Computed values

## PtZrGe in No. 187
PET-OMat-S (machine-learned potential) results
lowest optical phonon at the zone centre (negative if imaginary): 88.67 cm⁻¹

## Pb3Mg2S3Se2 in No. 166
HSE results
calculated band gap: 1.04 eV

## SnBr2 in No. 12, P = 6 GPa
r2SCAN+rVV10 results
lowest optical phonon at the zone centre (negative if imaginary): 38.42 cm⁻¹

## AgYSe2 in No. 19
vdW-DF2 results
volume: 27.5 Å³ per atom

## ordered ZrIn0.5Al0.5 in No. 123
vdW-DF-cx results
volume: 20.3 Å³ per atom

## IrY in No. 194
GGA-PBEsol results
volume: 22.3 Å³ per atom
expt.: IrY (Pm-3m): volume 19.65 Å³/atom (diffraction)

## Si4C3Ge in No. 25, (001) biaxial strain, ε = +2%
HSE results
density of states within about 0.2 eV of the Fermi level: 0.076 states/eV per atom
mean in-plane stress, positive in tension: 6.207 GPa

## Ag3Ga in No. 187
GGA-PBEsol results
remark: doubtful
mean Fermi velocity: 11.05 10⁵ m/s

## InRh2Fe in No. 166
WC results
remark: not the ground state
net magnetic moment: 0.00 μB per atom

## Ga2InTeSSe in No. 8
rev-vdW-DF2 results
mean electron effective mass: 0.23 electron masses

## Bi2BaO4 in No. 166
LDA (VWN) results
calculated band gap: 1.23 eV

## PtRuLa2Si6 in No. 38
SOGGA results
formation energy: -0.91 eV per atom

## Al3CuNiPt in No. 99
HSEsol results
calculated band gap: 0.00 eV

## ordered FrMg0.5Zn0.5I3 in No. 164
GGA-PBEsol results
mean electron effective mass: 0.56 electron masses

## Na3InP2 in Ibam
sX-LDA results
calculated band gap: 1.01 eV
expt.: Na3InP2 (P21/c): band gap 1.37 eV (powder, UV-Vis reflectance)

## AgPt2Sc in No. 139, same cell size and shape as ScPt2Zn
r²SCAN results
mean distance to the nearest neighbour: 2.767 Å
mean distance from the Ag site to its 12 nearest neighbours: 2.812 Å

## ZnPt3CaSr in No. 160, ε = +1.5% along [1-100], all other strain components zero
MACE-MPA-0 (machine-learned potential) results
remark: without LO-TO splitting
highest zone-center phonon frequency: 195 cm⁻¹

## ordered CdBeS1.5Se0.5 in No. 160, uniaxial strain ε = -1% along [1-100]
r²SCAN results
volume: 20.3 Å³ per atom

## PdKCsCl4 in No. 47
HSE results
calculated smallest direct gap: 3.241 eV

## SnLu2Se in No. 166
PET-OMat-S (machine-learned potential) results
elastic constant C44: 49.82 GPa
Poisson's ratio (Hill average): 0.340
longitudinal speed of sound in a polycrystal: 3.252 km/s
transverse speed of sound in a polycrystal: 1.603 km/s
elastic Debye temperature: 181.4 K

## AuCuTe2 in No. 156
OFR2 results
density of states within about 0.2 eV of the Fermi level: 0.678 states/eV per atom
mean Fermi velocity: 5.479 10⁵ m/s

## Zr2CO in R-3m, at 4 GPa
r²SCAN results
resistivity from phonons at 300 K (in the basal plane): 12.32 μΩ cm
resistivity from phonons at 300 K (along c): 39.46 μΩ cm
electron-phonon coupling constant λ: 0.468
electrons' mean free path at 300 K: 7.805 nm

## ZrAl in No. 164
TM results
density of states within about 0.2 eV of the Fermi level: 0.691 states/eV per atom
mean Fermi velocity: 4.334 10⁵ m/s

## SiO2 in No. 14, (100) biaxial strain, ε∥ = +1.5%, ε⊥ = 0
GGA-PBEsol results
remark: without LO-TO splitting
highest zone-center phonon frequency: 1189 cm⁻¹
expt.: unstrained SiO2 (rutile (stishovite), P42/mnm): highest zone-centre phonon 967 cm⁻¹ (Raman scattering)

## ScCsS2O8 in No. 164
LDA results
volume: 15.9 Å³ per atom

## Ti2Se in No. 194, same cell size and shape as Ti2S
HSE results
density of states within about 0.2 eV of the Fermi level: 0.357 states/eV per atom

## In2BAl2N5 in No. 160
GGA-PBEsol results
volume: 11.5 Å³ per atom

## Pb4SnSeTe4 in No. 12, uniaxial strain ε = +1% along [001]
SG4 results
volume: 31.7 Å³ per atom

## Sn4AuCo in No. 123
MACE-MPA-0 (machine-learned potential) results
bulk modulus: 78 GPa

## Y2NiAg in Amm2, on the lattice of Y2PtAg
r²SCAN results
lowest optical phonon at the zone centre (negative if imaginary): 89.24 cm⁻¹

## ordered In0.5Al0.25Ga0.25Te in No. 121
GGA-PBEsol results
density: 6.048 g/cm³
mean distance to the nearest neighbour: 2.820 Å
lattice constant a: 8.300 Å
lattice constant c: 6.670 Å
mean distance from the Te site to its 2 nearest neighbours: 2.650 Å

## IF3 in Cmc21, at 4 GPa
HSE06+D3(BJ) results
calculated band gap: 2.82 eV